Computed values

[r2SCAN+U] SrLaNiO₄ (space group No. 107): volume = 13 Å^3/atom
[r2SCAN+U] LiGdUF₈ (space group No. 82): volume = 14 Å^3/atom
[r2SCAN+rVV10] CsYIn₂Br₆ (space group No. 146): volume = 38 Å^3/atom
[r²SCAN] Fe₅Co₃ (space group No. 123): volume = 11 Å^3/atom
[r²SCAN] Ti₆Ta₂Nb (space group No. 72): volume = 18 Å^3/atom
[r²SCAN] MnPtGe (space group No. 62): volume = 16 Å^3/atom
[r2SCAN+rVV10] C₃₆H₃₄N₂NiO₆ (space group No. 2): volume = 9 Å^3/atom
[r²SCAN] YNi2 (space group P6/mmm): volume = 17 Å^3/atom [observed: YNi2 (Fd-3m): volume = 15.43 Å³/atom (diffraction)]
[r²SCAN] Sc2Pt2In3Ge (space group Cm): volume = 20 Å^3/atom
[r2SCAN+U] NaNi₂P₃O₁₀ (space group No. 11): volume = 11 Å^3/atom
[r2SCAN+rVV10] C₇H₅N₃OS (space group No. 14): volume = 11 Å^3/atom
[r²SCAN] BaCaLaBiO₆ (space group No. 2): volume = 16 Å^3/atom
[r²SCAN] NaGd2OsO6 (space group P21/c): volume = 13 Å^3/atom
[r²SCAN] KNaZnP2O7 (space group P21/c): volume = 14 Å^3/atom
[r²SCAN] ZrMo₆S₈ (space group No. 148): volume = 17 Å^3/atom
[r2SCAN+U] Zn₂Cr₃O₈ (space group No. 2): volume = 11 Å^3/atom